DFT results

CoRu7 (space group P-6m2) was studied in r²SCAN, where its V/N equals 13.2 Å³ per atom. Within r²SCAN, Cu2MgSiSeS3 (space group Cm) is found to have a V/N of 19.3 Å³ per atom. Within r²SCAN, cubic Laves phase SrIr2 is found to have a V/N of 19.0 Å³ per atom. Within r²SCAN, CaNi2Ge2 (space group I4/mmm) is found to have a V/N of 16.4 Å³ per atom. CaGeTe2 (space group Pm) was studied in r²SCAN, where its V/N equals 31.2 Å³ per atom. Within r²SCAN, Mn3RhAs4 (space group P2/m) is found to have a V/N of 17.3 Å³ per atom. Within r²SCAN+U, V3MoO6 (space group R3) is found to have a V/N of 10.6 Å³ per atom. Within r²SCAN, KSc2F7 (space group Cmmm) is found to have a V/N of 14.0 Å³ per atom. Mn5Ge (space group Cmmm) (non-spin-polarized) was studied in r²SCAN, where its V/N equals 11.0 Å³ per atom. Within optB86b-vdW, YAlC (space group Cmcm) is found to have a V/N of 16.2 Å³ per atom. Within r²SCAN+rVV10, Ba2NiZn (space group R3m) is found to have a V/N of 34.6 Å³ per atom. Within r²SCAN, Sr2YOsO6 (space group P4/mnc) is found to have a V/N of 13.8 Å³ per atom. CaLaPt (space group P4/mmm) was studied in r²SCAN, where its V/N equals 33.3 Å³ per atom. As measured, Bi4Ti3O12 (Fmmm) has a volume of 12.97 Å³/atom (diffraction). Bi4Ti3O12 (space group Cc) was studied in r²SCAN+U, where its V/N equals 12.9 Å³ per atom. Within r²SCAN, Pt5Cu4 (space group I4/mmm) is found to have a V/N of 13.8 Å³ per atom. CoPd4 (space group I4/mmm) was studied in r²SCAN, where its V/N equals 14.2 Å³ per atom. RbInTe2 (space group I4/mcm) was studied in r²SCAN, where its V/N equals 37.4 Å³ per atom. Within r²SCAN, Y4GaS2 (space group Cmcm) is found to have a V/N of 24.1 Å³ per atom. CaMnSe2 (space group R-3m) was studied in r²SCAN+rVV10, where its V/N equals 22.7 Å³ per atom. LiAsTeO6 (space group P312) was studied in r²SCAN, where its V/N equals 11.2 Å³ per atom. SrBe2P2 (space group I4/mmm) was studied in LAK, where its V/N equals 17.1 Å³ per atom. Within r²SCAN, Zr3Ta2C5 (space group R-3m) is found to have a V/N of 12.2 Å³ per atom. CuScSe2 (space group I-42d) was studied in r²SCAN+rVV10, where its V/N equals 23.9 Å³ per atom. Cu2OF2 (space group Fddd) was studied in r²SCAN+U, where its V/N equals 14.5 Å³ per atom. Within r²SCAN+rVV10, Rb2NaAlO3 (space group C2/m) is found to have a V/N of 16.9 Å³ per atom. Within r²SCAN+rVV10, BaGeSe3 (space group Cmce) is found to have a V/N of 28.9 Å³ per atom. Within HSE, In2Cr3O8 (space group C2/m) is found to have a V/N of 11.1 Å³ per atom. Within r²SCAN+U, ScV2O4 (space group I41/amd) is found to have a V/N of 11.3 Å³ per atom. Within r²SCAN, HgAu2SiSe2S2 (space group C2) is found to have a V/N of 24.0 Å³ per atom. La3Mg4Rh4 (space group Immm) was studied in r²SCAN, where its V/N equals 21.6 Å³ per atom. Ba3Al3N5 (space group P-1) was studied in r²SCAN, where its V/N equals 16.2 Å³ per atom. Measurements on K2NiO2 (I4/mmm) find a volume of 20.06 Å³/atom (diffraction). K2NiO2 (space group I4/mmm) was studied in r²SCAN+U, where its V/N equals 19.7 Å³ per atom.